First-principles data

1. Re5Ru2B4 [R-3m]: r²SCAN volume per atom 11.5 Å³ per atom
2. H4P2O3 [C2]: r2SCAN+D4 volume per atom 11.7 Å³ per atom
3. Tc2LaKO6 [R32, No. 155]: r²SCAN volume per atom 12.3 Å³ per atom
4. BaFe2O4 (barium monoferrite) [P-31m, No. 162]: GGA-PBE volume per atom 15.8 Å³ per atom; vs measured: BaFe2O4 (Cmc21): volume = 15.47 Å³/atom (diffraction)
5. Cr4Mn3LaO12 [P1, No. 1]: r2SCAN+U volume per atom 10.3 Å³ per atom
6. Ruddlesden-Popper strontium orthotitanate [I4/mmm, No. 139]: GGA-PBE volume per atom 13.9 Å³ per atom; vs measured: volume = 13.58 Å³/atom (diffraction)
7. Ga7Au7Pt2Gd4 [P-4m2, No. 115]: r²SCAN volume per atom 19.7 Å³ per atom
8. NbBiRa2O6 [Cm, No. 8]: HSE volume per atom 16.7 Å³ per atom
9. Rb2PbTe2O6 [R-3m, No. 166]: r²SCAN volume per atom 20.8 Å³ per atom
10. HoPd4Au2Hg [I4/mmm]: vdW-DF3-opt2 volume per atom 17.1 Å³ per atom
11. Ti2LuB2O [Cmmm, No. 65]: GGA-PBE volume per atom 11.5 Å³ per atom
12. KCdCl3 (potassium cadmium trichloride) [R-3m, No. 166]: vdW-DF3-opt2 volume per atom 29.9 Å³ per atom
13. Mn2NaRbP2 [P4mm, No. 99]: r2SCAN+rVV10 volume per atom 22.5 Å³ per atom
14. CsAgPO4 [Cmme]: HSE volume per atom 18.0 Å³ per atom
15. V2O5 (vanadium pentoxide) [Fdd2, No. 43]: r²SCAN volume per atom 18.2 Å³ per atom; vs measured: V2O5 (Pmmn): volume = 12.80 Å³/atom (292 K, diffraction)
16. LiZn2AlS4 [I-42m]: r²SCAN volume per atom 19.6 Å³ per atom
17. Ruddlesden-Popper cesium tetrachlorocadmate: r²SCAN volume per atom 34.0 Å³ per atom; vs measured: volume = 33.36 Å³/atom (diffraction)
18. GaFeRh2 [Fm-3m, No. 225]: GGA-PBE volume per atom 13.7 Å³ per atom
19. PbSO3 (lead sulfite) [R3m, No. 160]: r2SCAN+rVV10 volume per atom 15.4 Å³ per atom; vs measured: PbSO3 (P21/m): volume = 14.77 Å³/atom (diffraction)
20. Ga5Fe2Cl9 [I4mm, No. 107]: r2SCAN+rVV10 volume per atom 22.8 Å³ per atom
21. CoLiSe [Pmma, No. 51]: r²SCAN volume per atom 15.6 Å³ per atom
22. HgBi2O2Se2 [C2/m, No. 12]: HSE06+D3 volume per atom 20.4 Å³ per atom
23. Hf2NiTe2 [P63/mmc, No. 194]: r2SCAN+rVV10 volume per atom 24.8 Å³ per atom
24. Li8CeC [C2/m]: r²SCAN volume per atom 20.6 Å³ per atom
25. V3W2Os3 [P-4m2]: r²SCAN volume per atom 14.4 Å³ per atom
26. VK2O3 [Cmcm, No. 63]: r2SCAN+U+rVV10 volume per atom 15.1 Å³ per atom
27. β-mercuric chromate: r²SCAN volume per atom 15.0 Å³ per atom
28. Sn9Rb2Cs2 [Imm2, No. 44]: GGA-PBE volume per atom 45.4 Å³ per atom
29. IrCaSb [P-62m, No. 189]: r²SCAN volume per atom 21.2 Å³ per atom
30. Pt4S3Br2 [I-4m2]: HSE06+D3 volume per atom 20.3 Å³ per atom
31. Sr5La2V2O11 [I4/mmm]: r2SCAN+U volume per atom 14.9 Å³ per atom
32. In3Mg [I4/mmm, No. 139]: GGA-PBE volume per atom 25.4 Å³ per atom